With SevenNet-l3i5 (machine-learned potential), we obtain for trigonal Al1 B1 N2 [P3m1] a volume of 8.3 Å³ per atom.

Calculations on BaAu5 [P6/mmm] with GGA-PBEsol yield a volume of 21.5 Å³ per atom. When it is measured, the volume is 21.23 Å³/atom (diffraction).

With GGA-PBE, we obtain for monoclinic Au1 Pd3 Sn4 [C2/m] a volume of 21.8 Å³ per atom.

Calculations on orthorhombic Ge1 Si1 Ti2 [Pmmm] (+3% biaxial strain in the (001) plane) with LDA yield a volume of 14.8 Å³ per atom.

Calculations on trigonal Al1 Ga1 In2 N4 [P3m1] (+2.4% uniaxial strain along [0001]) with GFN1-xTB (tight binding) yield a volume of 15.0 Å³ per atom.

With rev-vdW-DF2, we obtain for α-GeSe [Pnma] a volume of 23.6 Å³ per atom. Experimentally, it has a volume of 22.91 Å³/atom (diffraction).

With LDA, we obtain for orthorhombic titanium monosilicide (TiSi) [Cmmm] (at 2.5 GPa) a volume of 13.6 Å³ per atom.

Calculations on monoclinic As1 Fe2 Ga1 [P21] (-1% biaxial strain in the (001) plane) with LDA yield a volume of 11.7 Å³ per atom.

Calculations on orthorhombic Ca3 P1 Sb1 [Pmm2] (-1.5% biaxial strain in the (010) plane) with GGA-PBEsol yield a volume of 33.0 Å³ per atom.

With MACE-MPA-0 (machine-learned potential), we obtain for NiInSn2 [P-6m2] a volume of 23.0 Å³ per atom.

With SevenNet-l3i5 (machine-learned potential), we obtain for rhombohedral Al2 Ga1 In1 O6 [R3] (-0.8% uniaxial strain along [0001]) a volume of 10.1 Å³ per atom.

With rigid-ion Morse (force field), we obtain for cubic BTO (at 4.5 GPa) a volume of 12.5 Å³ per atom. Experiment gives BaTiO3 (Pm-3m) at ambient pressure a volume of 13.14 Å³/atom (298 K, diffraction).